First-principles data

ferroelectric sodium nitrite by SCAN -> cell volume per atom 12.7 Å³/atom [expt.: volume 13.83 Å³/atom (diffraction)]
Ge3 Ni1 Y1 in Cmmm, orthorhombic by r2SCAN -> E_f -0.61 eV per atom
spinel mercury chromium selenide by B3LYP -> characteristic Debye temperature Θ 250 K [expt.: Debye temperature 540 K (spinel, high temperature range)]
fluorite terbium(IV) oxide in Fm-3m, cubic, valence configuration includes 4f by r2SCAN0 -> net magnetization 2.33 μB per atom
Na2W2O7 in Cmce by LDA -> ion-clamped dielectric constant 3.39
FeO (iron monoxide) in Fm-3m, cubic by PBE+U -> computed direct gap E_g^dir 1.63 eV
NaCl-type strontium monotelluride by HSEsol -> modulus of elasticity in shear (isotropic) 22.9 GPa, orientation-averaged Young's modulus 56.8 GPa, Poisson's ratio of a randomly oriented polycrystal 0.241, elastic constant C11 87.4 GPa, elastic constant C12 11.1 GPa, elastic constant C13 11.1 GPa
Na2Ti6O13 (disodium hexatitanate) in C2/m, monoclinic by LDA -> computed direct gap E_g^dir 3.14 eV [expt.: band gap 3.5 eV (powder)]
spinel CdSc2S4 by BLYP -> cell volume per atom 23.7 Å³/atom
Heusler Ru2TiSn by MS2 -> cell volume per atom 15.1 Å³/atom
Na3 Si17 in Fd-3m, cubic by OFR2 -> cell volume per atom 19.8 Å³/atom
SrGeO3 in Pm-3m by B3LYP -> computed band gap 1.84 eV [expt.: band gap 2.7 eV (cubic perovskite)]
titanium tin carbide MAX phase by r2SCANh -> unit-cell edge length a 3.148 Å, c 13.781 Å [expt.: a = 3.163, c = 13.675 Å]
cubic barium metatitanate in Pm-3m, cubic by AM05 -> modulus of elasticity in shear (isotropic) 114 GPa, orientation-averaged Young's modulus 281 GPa, Poisson's ratio of a randomly oriented polycrystal 0.231, elastic constant C11 308 GPa, elastic constant C12 108 GPa, elastic constant C13 108 GPa [expt.: Young's modulus 120 GPa (cubic, ceramic, above Tc), C11 214 GPa (cubic), C12 140 GPa (cubic); BaTiO3 (P4mm): shear modulus 38 GPa (ceramic, 298 K, about 99% dense, ultrasonic), Poisson's ratio 0.34 (ceramic, 298 K, about 99% dense, ultrasonic)]
Cu1 S4 V2 in Fd-3m, cubic by PBE+D3 (remark: in its own antiferromagnetic order) -> net magnetization 0.00 μB per atom
caesium silver antimony chloride double perovskite in Fm-3m, cubic by r2SCAN-L -> cell volume per atom 30.7 Å³/atom [expt.: volume 30.32 Å³/atom (213 K, diffraction)]
In2Te3 (indium sesquitelluride) in Imm2, orthorhombic by r2SCANh -> computed direct gap E_g^dir 1.13 eV [expt.: In2Te3 (F-43m): smallest direct gap 1.14 eV (298 K)]
hcp thulium in P63/mmc, hexagonal by MS2 (remark: 4f moments left out) -> Tm spin magnetic moment m_s 0.00 Bohr magnetons [expt.: ordered moment 7 μB (hexagonal, for Tm, neutron diffraction)]
C14 ScMn2 by r2SCAN+D3 -> Mn spin magnetic moment m_s 3.29 Bohr magnetons
CeN (cerium(III) nitride) in Fm-3m, cubic by AM05 -> computed band gap 0.00 eV [expt.: band gap 0 eV (a metal, no gap)]
CsCl-type YAu by r2SCAN -> E_f -0.92 eV per atom
xenotime thulium(III) phosphate by r2SCAN+D3 -> modulus of elasticity in shear (isotropic) 77.2 GPa, orientation-averaged Young's modulus 201 GPa, Poisson's ratio of a randomly oriented polycrystal 0.302, elastic constant C11 322 GPa, elastic constant C12 35.1 GPa, elastic constant C13 109 GPa [expt.: Young's modulus 162 GPa (polycrystal, 98% dense), Poisson's ratio 0.303 (polycrystal, 98% dense)]
NaCl-type thorium monosulphide by r2SCAN+D4 -> E_f -2.08 eV per atom [expt.: formation enthalpy -418.7 kJ/mol (face-centred cubic)]
rock-salt strontium monoselenide, r2SCAN+rVV10 optimized structure by LC-ωPBE -> computed direct gap E_g^dir 8.55 eV [expt.: smallest direct gap 4.47 eV (NaCl type, single crystal, 2 K, direct gap at X point)]
akimotoite (MgSiO3) in R-3 by r2SCANh -> modulus of elasticity in shear (isotropic) 138 GPa, orientation-averaged Young's modulus 342 GPa, Poisson's ratio of a randomly oriented polycrystal 0.239, elastic constant C11 478 GPa, elastic constant C12 157 GPa, elastic constant C13 83.9 GPa [expt.: shear modulus 132 GPa (single crystal, Brillouin spectroscopy at room conditions), Poisson's ratio 0.24 (akimotoite), C11 457 GPa (single crystal, Brillouin spectroscopy at room conditions), C12 153 GPa (single crystal, Brillouin spectroscopy at room conditions), C13 70 GPa (ilmenite, single crystal); MgSiO3 (phase not stated): Young's modulus 90 GPa (ceramic)]
ilmenite iron titanium trioxide by RPBE -> bulk modulus 151 GPa [expt.: bulk modulus 177 GPa (high-pressure X-ray diffraction)]
Na2Zn3(SeO3)4 in C2/c by RPBE -> computed band gap 3.70 eV
triclinic thallium antimony disulfide, r2SCAN+rVV10 optimized structure by r2SCAN -> ion-clamped dielectric constant 9.17 [expt.: electronic permittivity 10.732 (300 K, refractive index dispersion)]
SrBi2O6 in P-31m, on the r2SCAN structure by G₀W₀@r2SCAN -> computed direct gap E_g^dir 3.33 eV
α-lithium metaborate by optB86b-vdW -> cell volume per atom 9.2 Å³/atom [expt.: volume 9.26 Å³/atom (diffraction)]
O21 Se6 Sr4 V2 in Fdd2, orthorhombic by LAK -> cell volume per atom 15.2 Å³/atom [expt.: volume 14.90 Å³/atom (296 K, diffraction)]
Cs1 Lu7 Se11 in Cmce, orthorhombic, r2SCAN+rVV10 optimized structure by r2SCAN with spin-orbit coupling -> computed band gap 1.67 eV